According to AM05, BaPd₂Ga [No. 59] has a computed band-gap energy of 0.0 eV. According to hybrid DFT (HSE06), Cs₂TiF₂I₄ [No. 12] has a computed band-gap energy of 1.9 eV. According to PET-OMat-S (machine-learned potential), CoPd₅ [No. 65] (remark: without LO-TO splitting) has a top zone-centre optical mode of 211 cm-1. At the DFT-PBEsol level, Mg4SnSe5 [R-3m] shows a reciprocal of the direction-averaged inverse hole effective mass of 0.608 m_0. At the MS-B86bl level, Sn₂CrTe₆ [No. 12] shows a density of states within about 0.2 eV of the Fermi energy of 0.567 states/eV per atom, a spin polarization P close to the Fermi level of 1.60 % and a maximum atom-resolved spin moment of 3.094 Bohr magnetons. According to optB88-vdW, Fe₂Ni₉Si [No. 123] (remark: doubtful: it includes the strain energy of another functional's geometry) has a formation energy of -0.2 eV atom⁻¹. According to hybrid DFT (HSE06), NaIn₃As₂Se₂ [No. 115] (constrained to the CuIn₃As₂Se₂ lattice) has a computed Eg^dir of 1.532 eV. At the PET-OMat-S (machine-learned potential) level, Cd₂Mg₅S₄Se₃ [No. 160] shows a wavenumber of the lowest-lying optical phonon at the Brillouin zone centre (negative if imaginary) of 24.18 cm-1. At the PET-OMAD-S (machine-learned potential) level, L12 TiPt₃ [No. 221] shows a mean atomic volume of 15 A^3/atom. Experiment gives it a volume of 14.80 Å³/atom (diffraction). According to r2SCAN+D3(BJ), ordered SnS₀.₄Se₀.₈Te₀.₈ [No. 156] has a formation energy of -0.3 eV atom⁻¹. According to LDA (VWN), HfTa [No. 221] (under biaxial strain of -1.5% in the (001) plane) has a density of states within about 0.2 eV of the Fermi energy of 1.807 states/eV per atom and an average electron speed at the Fermi level of 4.385 10⁵ m/s. According to vdW-DF-C09, Ti2Ir3Ru3 [P-3m1] (remark: doubtful: it includes the strain energy of another functional's geometry) has a formation energy of -0.5 eV atom⁻¹. According to OFR2, WPd₂Au [No. 166] has a density of states within about 0.2 eV of the Fermi energy of 0.806 states/eV per atom and an average electron speed at the Fermi level of 4.740 10⁵ m/s. According to DFT-PBEsol, SrTiP₂O₈ [No. 15] (remark: doubtful) has a reciprocal of the direction-averaged inverse hole effective mass of 4.327 m_0. At the rVV10 level, C14H14Cl2N2O4Pt [C2/c] (at 4.5 GPa) shows a mean atomic volume of 9 A^3/atom. Measurements on C14H14Cl2N2O4Pt (C2/c) at ambient pressure find a volume of 10.99 Å³/atom (150 K, diffraction). At the MACE-MPA-0 (machine-learned potential) level, Hf₂IrGe₂ [No. 127] shows a bulk modulus B0 of 168 GPa. According to PET-MAD-S 1.6 (machine-learned potential), Pb₃CdSnTe₅ [No. 166] (R3m ordering, 14% unlike pairs) has a formation energy of -0.5 eV atom⁻¹. At the MS0 level, ZrP₂O₆F₂ [No. 164] shows an average electron effective mass of 1.12 m_0. According to TPSS, InSc3O6 [Cm] (on the lattice of InGa3O6) has an average electron effective mass of 0.70 m_0. According to vdW-DF-C09, RuCoSi [No. 129] (remark: doubtful: it includes the strain energy of another functional's geometry) has a formation energy of -0.4 eV atom⁻¹. According to AM05, MgAlBr6 [Fm-3m] has a mean atomic volume of 34 A^3/atom. At the PBEsol0 level, ordered InAl₀.₅Ga₀.₅Se₃ [No. 1] shows a computed band-gap energy of 2.6 eV. At the TM level, Mg2Zn4Se5Te [Cm] (+2% biaxial strain in the (100) plane) shows a computed band-gap energy of 1.3 eV. At the PET-OMat-S (machine-learned potential) level, elpasolite Cs₂NaYBr₆ (under biaxial strain of +0.8% in the (001) plane) shows a mean atomic volume of 38 A^3/atom. In the lab, unstrained Cs2NaYBr6 (Fm-3m) shows a volume of 36.12 Å³/atom (diffraction).